Computed values

We ran Tersoff (force field) on Ge15Si in Pm and found that its volume per atom is 22.5 Å³/atom.

When GeSiO4 in I-4 (-3% biaxial strain in the (001) plane) is calculated with rigid-ion Morse (force field), the volume per atom is 18.2 Å³/atom.

We ran DFT-PBEsol on CrTaC2 in P4/mmm and found that its volume per atom is 10.0 Å³/atom.

We ran PET-OMat-S (machine-learned potential) on CsHgSbSe3 in Cmc2_1 ((100) biaxial strain, ε = -2%) and found that its volume per atom is 33.1 Å³/atom.

When NaGaSTe in R3m is calculated with DFT-PBEsol, the volume per atom is 29.5 Å³/atom.

We ran DFT-PBEsol on Pb2ZrTiO6 in Amm2 and found that its volume per atom is 13.5 Å³/atom.

We ran MACE-MPA-0 (machine-learned potential) on B2 OsSi and found that its volume per atom is 12.8 Å³/atom. Measurements on OsSi (P213) find a volume of 13.22 Å³/atom (diffraction).

We ran DFT-PBE on CdZnSeO in I2_12_12_1 and found that its volume per atom is 19.5 Å³/atom.

When LuNbO4 in P-4m2 is calculated with DFT-PBEsol, the volume per atom is 11.0 Å³/atom.

When zinc-blende SiSn is calculated with DFT-PBE, the volume per atom is 27.9 Å³/atom.

When 4H-ZnS in P63mc is calculated with DFT (LDA), the volume per atom is 18.7 Å³/atom. Experiment gives ZnS (P63mc) a volume of 19.81 Å³/atom (4-layer polytype, diffraction).

We ran DFT-PBEsol on cubic SrTiO3 (-1% uniaxial strain parallel to [110]) and found that its volume per atom is 11.8 Å³/atom. In experiments on unstrained SrTiO3 (Pm-3m), the volume is 11.91 Å³/atom (diffraction).

When WMoN2 in P-3m1 is calculated with SevenNet-l3i5 (machine-learned potential), the volume per atom is 10.3 Å³/atom.

When Cu2GaInSe4 in I-4 is calculated with DFT-PBEsol, the volume per atom is 22.8 Å³/atom.

When YSeH in P-6m2 (-2.4% uniaxial strain parallel to [11-20]) is calculated with PET-OMAD-S+D3(BJ) (machine-learned potential), the volume per atom is 15.1 Å³/atom.

When TaNb3 in Pm-3n is calculated with DFT-PBEsol, the volume per atom is 18.0 Å³/atom.